First-principles data

| formula | space group | system | theory | result | observed |
|---|---|---|---|---|---|
| W3MoTeSe7 | Pm | -3% biaxial strain in the (001) plane | MACE-MPA-0+D3(BJ) (machine-learned potential) | volume 20.4 Å³ per atom | - |
| MgTe | Fm3̄m, No. 225 | - | GW (G0W0@PBE) | calculated smallest direct gap 3.070 eV | MgTe (F-43m): band gap 3.5 eV (quoted in the Experimental column of Table 1) |
| Mg₆LuSc | P6̄m2, No. 187 | +1.8% shear strain between [11-20] and [0001] | PBE | density of states within about 0.2 eV of the Fermi level 0.866 states/eV per atom | - |
| ordered W₀.₂₅Mo₀.₇₅Se₂ | Pmm2, No. 25 | +1.5% biaxial strain in the (010) plane, other dimensions held | optB88-vdW | hole mass (harmonic mean over directions) 0.912 m_e; energy relative to the unstrained cell 6.185 meV/atom; mean in-plane stress, positive in tension 2.988 GPa | - |